We ran DFT-PBEsol on iron pyrite (FeS$_2$) and found that its computed direct band gap is 0.360 eV.

When KSnAs [P6$_3$mc, No. 186] is calculated with HSEsol, the computed widest gap in the density of states around E$_F$ is 0.781 eV and the computed HOMO-LUMO gap is 0.781 eV. In experiments on it, the band gap is 0.65 eV (powder, diffuse reflectance).

We ran DFT-r2SCAN on the (010) surface of InGa2Al2As5 [Cm] (6.2 Å film) and found that its computed electronic band gap is 0.66 eV.

We ran DFT-r2SCAN on $\mathrm{Br_{S}}$ in rhombohedral chromium sesquisulfide (1 out of 18) and found that its total spin magnetic moment of the cell is 1 μ_B and its maximum spin magnetic moment on a single atom is 3.403 μ_B.

When the (100) C54 titanium digermanide surface (d$_{slab}$ = 5.1 Å) is calculated with DFT (LDA), the work function Φ is 4.87 eV.

We ran DFT-PBEsol on $\mathrm{N_{C}}$ (next to 2 B and 1 C) in LiB$_3$C$_3$ [Amm2, No. 38] (1 out of 12) and found that its lattice parameter along the a axis is 3.504 Å, its b is 7.940 Å, its lattice constant c is 4.727 Å, its average nearest-neighbor distance at the 3-coordinate dopant site is 1.476 Å and its per-atom volume change ΔV/V$_0$ is -0.736 %.

When $\mathrm{Sn_{Ge}}$ in GeC$_7$ [P$\bar{4}$3m, No. 215] (1 out of 8) is calculated with PET-OMat-S+D3(BJ) (machine-learned potential), the substitutional energy is 4.96 eV.

When $\mathrm{Cd_{In}}$ (site 1 of 2) in zinc indium selenide [I$\bar{4}$, No. 82] (10% Cd doping, +0.75% biaxial strain in the (001) plane) is calculated with DFT-PBEsol, the lattice parameter along the a axis is 5.718 Å, the lattice constant c is 11.34 Å, the average nearest-neighbor distance at the 4-coordinate dopant site is 2.629 Å and the per-atom volume change ΔV/V$_0$ is -0.601 %.

We ran DFT-PBEsol on the (100) CdAl$_2$ surface [Immm, No. 71] (d$_{slab}$ = 13.0 Å) and found that its γ$_{surf}$ is 0.84 J/m^2.

We ran DFT-HSE06 on the (11$\bar{2}$0) ordered CaSe$_{0.5}$Te$_{0.5}$ surface [R$\bar{3}$m, No. 166] (d$_{slab}$ = 6.5 Å) and found that its computed direct band gap is 1.794 eV.

When the (001) ordered W$_{0.5}$Mo$_{0.5}$ surface [P2$_1$/m, No. 11] (d$_{slab}$ = 10.4 Å) is calculated with EAM (force field), the γ$_{surf}$ is 2.49 J/m^2.

When ordered Al$_{0.75}$Ga$_{0.25}$P$_{0.5}$As$_{0.5}$ [R3m, No. 160] is calculated with DFT-PBE (remark: doubtful: the cell and its end members may not have kept one structure), the mixing energy relative to Al$_2$PAs and Ga$_2$PAs in the R3m structure is 5.164 meV/atom.

We ran vdW-DF-C09 on the (100) silver copper sulfide surface [Cmcm, No. 63] (d$_{slab}$ = 7.8 Å) (remark: doubtful: it includes the strain energy of another functional's geometry) and found that its γ$_{surf}$ is 0.55 J/m^2.

When neutral $\mathrm{H_{i}}$ in β-molybdenum disilicide [P6$_2$22, No. 180] (Si-rich case, periodic cell with 27 atoms) is calculated with DFT (LDA) (remark: doubtful: it includes the strain energy of another functional's geometry), the formation enthalpy is 1.49 eV.

We ran DFT-PBE on B4SbAs3 [P-43m] and found that its D$_{calc}$ is 5.377 g/cm3, its average nearest-neighbor distance is 2.125 Å, its lattice parameter along the a axis is 4.938 Å, its As–neighbour distance averaged over the 4 closest atoms is 2.112 Å and its Sb–neighbour distance averaged over the 4 closest atoms is 2.221 Å.

We ran DFT-r2SCAN on YNi2B2C [Fmmm] and found that its DOS within ~0.4 eV of E$_F$ is 0.411 states/eV per atom.

When LaZn$_2$InAs [P4/nmm, No. 129] is calculated with MACE-MPA-0 (machine-learned potential), the formation energy is -0.46 eV/atom.

When a neutral Te-on-Se antisite (site 1 of 2) in WMo3Se2Te6 [P3m1] (36-atom cell, from the pure elements) is calculated with rev-vdW-DF2, the formation enthalpy is 0.49 eV.

We ran DFT-r2SCAN on neutral $\mathrm{Va_{P}}$ (site 4 of 4) in In$_2$GaAl$_3$P$_6$ [Cm, No. 8] (36-atom supercell, elemental reference states) (remark: doubtful: it includes the strain energy of another functional's geometry) and found that its formation enthalpy is 3.43 eV.

We ran DFT-PBEsol on a sheet of W2S3Se [Cm] (3 layers) and found that its hole effective mass (harmonic mean over directions) is 0.738 m0.

We ran PBE+D3(BJ) on a 2D slab of CdI2-type titanium ditelluride (2L) and found that its work function Φ is 4.82 eV. Experimentally, TiTe2 (1T-CdI2 type, P-3m1) has a work function of 5.5 eV ((001) face, very-low-energy electron diffraction).

When Mg$_3$NP [Pnma, No. 62] is calculated with DFT-PBE, the formation energy is -0.76 eV/atom.

We ran MACE-MPA-0 (machine-learned potential) on the (010) ordered Si$_{0.5}$Ge$_{0.5}$ surface [Amm2, No. 38] (slab thickness 13.9 Å, H-passivated) and found that its E$_{surf}$ with the bulk solid and H$_2$ molecules as reference states is 0.184 J/m^2.

We ran DFT-PBEsol on $\mathrm{Ca_{K}}$ (12-fold site) in K$_3$NbO$_8$ [I$\bar{4}$2m, No. 121] (Ca doping level: 16.7%) and found that its total spin magnetic moment of the cell is 1 μ_B and its maximum spin magnetic moment on a single atom is 0.235 μ_B.

When $\mathrm{Se_{C}}$ (site 1 of 3) in ZrTa$_5$C$_6$ [P$\bar{3}$m1, No. 164] (1 out of 24) is calculated with DFT-r2SCAN (remark: doubtful: it includes the strain energy of another functional's geometry), the substitutional energy is 2.61 eV.

We ran AM05 on TiVMnFe [P4mm, No. 99] (remark: doubtful) and found that its DOS within ~0.2 eV of E$_F$ is 0.287 states/eV per atom.

When Ag substituting for Sn (site 2 of 2) in Cu2Cd3Sn3O8 [C2] (1 in 6) is calculated with DFT-r2SCAN, the average nearest-neighbor distance at the 4-coordinate dopant site is 2.825 Å and the per-atom volume change ΔV/V$_0$ is 1.441 %.

We ran DFT-PBEsol on FeB-type YNi and found that its mean atomic volume is 19.3 A^3/atom. As measured, it has a volume of 20.34 Å³/atom (diffraction).

We ran WC on a (110) slab of indium arsenide (around 9 Å in thickness) and found that its ionization energy is 4.90 eV.

We ran GFN1-xTB (tight binding) on TaW3Se8 [P-6m2] and found that its DOS within ~0.4 eV of E$_F$ is 0.287 states/eV per atom.

When $\mathrm{Pb_{Tl}}$ (site 1 of 2) in Cs$_2$Tl$_2$Cl$_3$F$_3$ [R3m, No. 160] (1 out of 6) is calculated with DFT-r2SCAN, the maximum spin magnetic moment on a single atom is 0.157 μ_B.

We ran DFT (LDA) on ordered In$_{0.75}$Ga$_{0.25}$Te$_{0.5}$Se$_{0.5}$ [P3m1, No. 156] and found that its computed HOMO-LUMO gap is 0.142 eV.